rev-vdW-DF2 gives a sheet of WMoTe4 in C2/m (1 layer) an ionisation energy of 5.0 eV.
PBE+D3(BJ) predicts that a sheet of InGaS2 in R3m (2 layers) (remark: doubtful) has an ionisation energy of 6.3 eV.
WC gives a 2D form of ε-molybdenum(VI) oxide (2 layers) an ionisation energy of 8.4 eV. In the lab, MoO3 (Pnma) shows an ionisation energy of 9.5 eV.
PBE+D3(BJ) gives the (110) facet of chalcopyrite copper gallium selenide (7.8 Å film) an ionisation energy of 5.1 eV.
HSE06@PBE gives a 2D form of MoSSe in Cm (2 layers) an ionisation energy of 5.4 eV.
optB88-vdW gives the (001) facet of titania (TiO2) in Pnma (9.0 Å film) an ionisation energy of 6.6 eV. Measurements on TiO2 (P42/mnm) find an ionisation energy of 7.36 eV (single crystal, (001) face, photoelectron spectroscopy).
HSE06@PBE predicts that the (11-20) surface of PbCdSSe in R3m (4.0 Å film) has an ionisation energy of 5.7 eV.
DFT (PBE) gives neutral Te_S (next to 2 Bi and 4 Sc) in a sheet of ScBiSSeTe (20-atom cell) (remark: doubtful) an ionisation energy of 5.5 eV.
r2SCAN+rVV10 predicts that a 2D form of 3R-molybdenum diselenide in R3m (1 layer) has an ionisation energy of 5.6 eV.
DFT-LDA gives a 2D form of Bi2SSe2 in R-3m (2 layers) an ionisation energy of 5.9 eV.
revTPSS gives the (100) facet of SnGeO4 in Cmmm (12.9 Å film) an ionisation energy of 8.0 eV.
HSE06@PBE predicts that a sheet of As4Se3S3 (remark: doubtful) has an ionisation energy of 5.8 eV.
HSEsol gives a 2D form of BiSb3Te6 in Pm (2 layers) an ionisation energy of 5.0 eV.
DFT (r2SCAN) gives the (100) facet of Mg5Se2Te3 in C2/m (18.3 Å film) an ionisation energy of 5.4 eV.
DFT-LDA gives the (11-20) facet of Al2NP in P3m1 (3.4 Å film) an ionisation energy of 6.0 eV.
DFT (PBE) gives the (010) surface of Ge5STe4 in Cm (8.3 Å film) an ionisation energy of 4.8 eV.
DFT-LDA predicts that the (100) facet of Ga3Al2As5 in Imm2 (6.1 Å film) has an ionisation energy of 5.3 eV.
DFT (r2SCAN) gives the (100) surface of KAuS in Cmcm (6.3 Å film) an ionisation energy of 4.7 eV.
HSE06@PBE predicts that a 2D form of SnGeSeTe in Pm (1 layer) (remark: doubtful) has an ionisation energy of 4.1 eV.
DFT (PBE) predicts that the (001) facet of KNaTe in Pnma (4.7 Å film) has an ionisation energy of 3.2 eV.
PBE+D3(BJ) gives a 2D form of Ga2SeS in P-3m1 (1 layer) (remark: doubtful) an ionisation energy of 5.9 eV.
hybrid DFT (HSE06) gives the (001) facet of monoclinic hafnia in P2_1/c (7.9 Å film) (remark: doubtful: a label or description may not fit the structure that was computed) an ionisation energy of 8.3 eV.
HSE06@PBE gives a sheet of BiSbI6 in P312 (2 layers) an ionisation energy of 6.5 eV.
HSE06@PBE predicts that the (100) facet of MgCdSe2 in Pmn2_1 (8.5 Å film) has an ionisation energy of 6.6 eV.